At the MEAM (force field) level, MnFeCo6 (space group Fm-3m) (remark: without LO-TO splitting) shows a highest Γ-point phonon frequency of 304 cm⁻¹.
At the EAM (force field) level, CoPtNi4Cu2 (space group P3m1) shows an atomic volume of 12 Å3/atom.
According to MACE-MPA-0 (machine-learned potential), La<sub>10</sub>Ge<sub>3</sub>Si<sub>3</sub> (space group P-62m, hexagonal) has an atomic volume of 29 Å3/atom.
According to PBEsol, B2 YAu (lattice fixed to that of YZn) has a nearest-neighbor distance averaged over all atoms of 3.048 angstrom and a ⟨d⟩ from the Au site to its 8 NNs of 3.048 angstrom.
In experiments on Au (P63/mmc), the volume is 17.77 Å³/atom (diffraction). At the LDA level, hcp gold shows an atomic volume of 17 Å3/atom.
According to optB88-vdW, WZrSe<sub>4</sub> (space group P-6m2, hexagonal) has an atomic volume of 24 Å3/atom.
At the PBEsol level, RuAg<sub>2</sub> (space group Fm-3m, cubic) (remark: doubtful) shows an electronic DOS in a window of about ±0.2 eV centered on the Fermi energy of 0.600 states/eV per atom, a mean magnitude of the group velocity on the Fermi surface of 2.345 10⁵ m/s and a spin polarisation near the Fermi level of -57.92 %.
At the WC level, NbNi<sub>9</sub>In<sub>2</sub> (space group P4/mmm, tetragonal) (remark: doubtful) shows an electronic DOS in a window of about ±0.4 eV centered on the Fermi energy of 0.569 states/eV per atom.